DFT results

PET-MAD-S 1.6 (machine-learned potential) run on aluminum nitride in P-6m2, No. 187, at 3 gigapascals finished: volume = 8.5 Å³ per atom; vs expt.: AlN (P63mc) at ambient pressure: volume = 10.43 Å³/atom (diffraction)
r2SCAN meta-GGA run on Pd3Ni4Ge4Si in I4mm, No. 107, +1% (001) biaxial strain finished: volume = 13.9 Å³ per atom
GGA-PBEsol run on Pb2SnTiO6 in P4mm, No. 99, -3% (001) biaxial strain finished: energy relative to the unstrained cell = 12.60 meV/atom, mean in-plane stress, positive in tension = -2.786 GPa
GGA-PBE run on Mn2Ta2O7 in Fd-3m, No. 227 (remark: not the ground state) finished: electron effective mass = 0.41 electron masses
PET-OMat-S (machine-learned potential) run on cadmium germanium phosphide in R3m, No. 160, +3% (0001) biaxial strain finished: energy relative to the unstrained cell = 15.02 meV/atom, mean in-plane stress, positive in tension = 3.197 GPa
GGA-PBEsol run on CrO2 in Pnma, spins alternating (010) planes finished: magnetic moment = 0.00 μB per atom; vs expt.: CrO2 (rutile, P42/mnm): saturation moment per atom = 0.67 μB (0 K)
PBE+D3(BJ) run on Ga3PAs2 in Cm, No. 8, Cm ordering, 44% unlike pairs finished: computed band gap = 0.91 eV
r2SCAN meta-GGA run on cubic potassium hexabromorhenate, +2.4% (001) biaxial strain (remark: not the ground state) finished: volume = 32.4 Å³ per atom; vs expt.: unstrained K2ReBr6 (Fm-3m): volume = 31.65 Å³/atom (diffraction)
GGA-PBEsol run on Al2PAs in R3m (remark: without LO-TO splitting) finished: highest zone-center phonon = 417 cm⁻¹
revPBE run on Ca2AgSn in Amm2, +2.4% biaxial strain in the (100) plane, other dimensions held finished: computed band gap = 0.00 eV
GGA-PBEsol run on CsW3O9 in P6/mmm, No. 191, uniaxially strained by +1% along [0001] finished: lattice constant a = 7.418 Å, lattice constant c = 3.865 Å, density = 7.470 g/cm³, mean distance to the nearest neighbour = 2.030 Å, shortest distance from Cs to its first shell of neighbours = 3.339 Å, longest distance from Cs to its first shell of neighbours = 4.182 Å
PW91 run on Li2TaNbO6 in R3, No. 146 (remark: doubtful) finished: electron effective mass = 1.32 electron masses
WC run on MgSi2 in P-3m1, No. 164 finished: volume = 19.4 Å³ per atom
GGA-PBE run on Sc4InN5 in I4/m, No. 87, -2.4% (100) biaxial strain finished: mean in-plane stress, positive in tension = -10.60 GPa
r2SCAN meta-GGA run on Al8P2As3Sb3 in P3m1, -1.2% uniaxial strain along [0001] finished: lattice constant a = 4.107 Å, lattice constant c = 26.75 Å, density = 3.687 g/cm³, mean distance to the nearest neighbour = 2.470 Å, shortest distance from Al to its first shell of neighbours = 2.364 Å, longest distance from Al to its first shell of neighbours = 2.650 Å
r2SCAN meta-GGA run on CrBO3 in R-3c (remark: without LO-TO splitting) finished: highest zone-center phonon = 1247 cm⁻¹